DFT results

LaAg2BiO2Se2 (P4mm, tetragonal) by PBEsol → modulus of rigidity (Hill average) 31.68 GPa, Hill-averaged Young's modulus 83.79 GPa, elastic constant C11 143.3 GPa, elastic constant C12 65.28 GPa, elastic constant C13 55.39 GPa
SrAg2Ga3 (P6/mmm) by LDA → DOS within ~0.2 eV of EF 0.290 states/eV per atom
metacinnabar (mercury sulfide), uniaxial strain ∥ [111]: -2.4% by LDA → E_strained − E_unstrained 2.333 meV per atom, uniaxial stress σ (positive in tension) -1.233 GPa
ordered Cd0.5Zn0.5S (P3m1, trigonal) by PBEsol → volume per atom 22.0 Å³/atom
Cs3NiO2 (P42/mnm, tetragonal) by PBEsol+DMFT → maximum long-time d-shell magnetic moment in the paramagnetic phase 1.041 μ_B, max. d-shell μ_inst 1.198 μ_B
Mg2In3MnS8 (R-3m), at 1.5 GPa by CHGNet 0.3.0 (machine-learned potential) → volume per atom 21.6 Å³/atom
C4H6O4 (P21/c, monoclinic) by r2SCAN+rVV10 → computed lowest direct band-gap energy E_dir 3.814 eV
Na9PTe3 (Pm-3m) by PBEsol+D3(BJ) → volume per atom 26.6 Å³/atom
CsO2Cl (Cmcm, orthorhombic), (100)-plane biaxial strain: -1.5% by r2SCAN → hole effective mass (harmonic mean over directions) 2.102 m_0
CoNi3Ge2 (P4mm, tetragonal) by PBEsol → DOS within ~0.2 eV of EF 0.657 states/eV per atom
Mg4Sn3 (Immm), at 0.5 GPa by HISS → computed band-gap energy 0.00 eV
Pb2CdI6 (P-31m, trigonal) by LDA → CBM effective mass 0.46 m_0
Sr4Hg3Ga (Pmm2) by PET-MAD-S 1.6 (machine-learned potential) → minimum optical phonon frequency ω_min at the Γ point (imaginary modes negative) 33.77 1/cm
Fe8Ag (I4/mmm, tetragonal) by r2SCAN → DOS within ~0.2 eV of EF 0.637 states/eV per atom, spin polarization ratio near the Fermi energy -61.48 %, highest spin magnetic moment among all atomic sites 2.745 μ_B
Chevrel-phase Mo3Te4, (11-20)-plane biaxial strain: +1.6% by HSE06 → volume per atom 26.0 Å³/atom [expt.: unstrained Mo3Te4 (R-3): volume 24.94 Å³/atom (293 K, diffraction)]
manganese sulfide (I-4m2, tetragonal) by r2SCAN → volume per atom 21.3 Å³/atom [expt.: MnS (F-43m): volume 21.95 Å³/atom (diffraction)]
zinc tungstate (P2/c, monoclinic) by r2SCAN (remark: doubtful) → hole effective mass (harmonic mean over directions) 1.612 m_0
YTiAu6 (P1, triclinic) by PBEsol → DOS within ~0.4 eV of EF 0.490 states/eV per atom
NaAu3ZrTe4 (P-42m, tetragonal), (100)-plane biaxial strain: -2.4% by PET-MAD-S 1.6 (machine-learned potential) → E_strained − E_unstrained 6.349 meV per atom, average in-plane stress (tensile positive) -1.386 GPa
Pt7Ni (Fm-3m, cubic), uniaxial [111] strain of -3%, laterally clamped by r2SCAN → net spin moment 0.36 μB per atom
Nb2Co2In (P4/mbm), -1.5% uniaxial strain along [100] by GAM → computed band-gap energy 0.00 eV
Pd6AuCu2Sn3 (Pmmm, orthorhombic), (010)-plane biaxial strain: -1.5% by r2SCAN → volume per atom 15.7 Å³/atom
ordered CuScSe1.75S0.25 (Imm2, orthorhombic) by r2SCAN → formation energy per atom -1.17 eV atom⁻¹
ordered Sn0.25Ge0.25Si0.5O2 (Pm, monoclinic) by MACE-MPA-0 (machine-learned potential) (remark: without LO-TO splitting) → maximum zone-center phonon frequency (no LO-TO splitting) 855 1/cm
TiMnCoPt (Pmmm) by PBEsol → Hill-averaged Young's modulus 148.1 GPa, νH 0.277, longitudinal wave velocity of the polycrystalline aggregate 4.066 km/s, transverse sound velocity vt of the polycrystalline aggregate 2.259 km/s, Debye temperature from elastic constants 318.3 K
In2GaTeSe2 (Cm, monoclinic) by r2SCAN+D3(BJ) → volume per atom 29.9 Å³/atom
Li2ReI6 (P-31m, trigonal) by r2SCAN+rVV10 (remark: not the ground state) → formation energy per atom -0.91 eV atom⁻¹
Ti3Pd5 (P4/mmm, tetragonal), uniaxial [100] strain of +2.4%, laterally clamped by HSE03 → DOS within ~0.2 eV of EF 0.525 states/eV per atom, E_strained − E_unstrained 5.676 meV per atom, uniaxial stress σ (positive in tension) 4.894 GPa
MnIr5Al4 (P4/mmm, tetragonal) by r2SCAN → net spin moment 0.45 μB per atom
GdLi2Au3 (P4/mmm, tetragonal) by SevenNet-l3i5 (machine-learned potential) → elastic constant C44 27.34 GPa, νH 0.350, longitudinal wave velocity of the polycrystalline aggregate 2.735 km/s, transverse sound velocity vt of the polycrystalline aggregate 1.312 km/s, Debye temperature from elastic constants 165.0 K
Mn5Ni (Amm2, orthorhombic), uniaxial strain ∥ [010]: +2% by SevenNet-0 (machine-learned potential) → E_strained − E_unstrained 2.129 meV per atom, uniaxial stress σ (positive in tension) 2.854 GPa
calcium thioaluminate (I422, tetragonal), uniaxial strain ∥ [100]: +1.6% by r2SCAN → volume per atom 22.1 Å³/atom